DFT results

compound & space group & system & theory & result & measured \\
\hline
rhombohedral ZnCrF6 & R-3, rhombohedral & +2.4% uniaxial deformation along [0001], cell otherwise fixed & MACE-MPA-0 (machine-learned potential) & wavenumber of the lowest-lying optical phonon at the Brillouin zone centre (negative if imaginary) 87.63 cm^-1 & - \\
wolframite InNbO4 & - & - & PET-OMat-S+D3(BJ) (machine-learned potential) & average volume per atom 12.4 Å^3/atom & volume = 11.96 Å³/atom (diffraction) \\
tetragonal GaAl4P2As3 & I-4m2, tetragonal & - & DFT (PBEsol) & E_f -0.45 eV atom⁻¹ & - \\
Na2InRhCl6 & R3 & - & DFT (r2SCAN) & wavenumber of the lowest-lying optical phonon at the Brillouin zone centre (negative if imaginary) 72.72 cm^-1 & - \\
orthorhombic NbMoRuPt & Ama2, orthorhombic & - & DFT (PBEsol) & DOS near EF (about ±0.2 eV) 0.933 states/eV per atom & - \\
trigonal Ag5Cu & P-3m1, trigonal & - & DFT (PBEsol) & average volume per atom 15.9 Å^3/atom & - \\
AlB2-type TiB2 & P6/mmm & - & HISS & DOS near EF (about ±0.4 eV) 0.106 states/eV per atom & - \\
orthorhombic Ba2Ni2SnSbGe4 & Amm2, orthorhombic & - & DFT (PBEsol) & E_f -0.51 eV atom⁻¹ & - \\
tetragonal BeZnS2 & P-4m2, tetragonal & - & rSCAN & electron effective mass m* 0.41 m_0 & - \\
rhombohedral In4Al3N7 & R3m, rhombohedral & - & DFT (PBEsol) & average volume per atom 13.3 Å^3/atom & - \\
tetragonal Sr2CaRuO6 & I4/m, tetragonal & - & DFT (r2SCAN) & average volume per atom 13.5 Å^3/atom & - \\
orthorhombic CaCu2In & Pmma, orthorhombic & - & SevenNet-l3i5 (machine-learned potential) & average volume per atom 19.7 Å^3/atom & - \\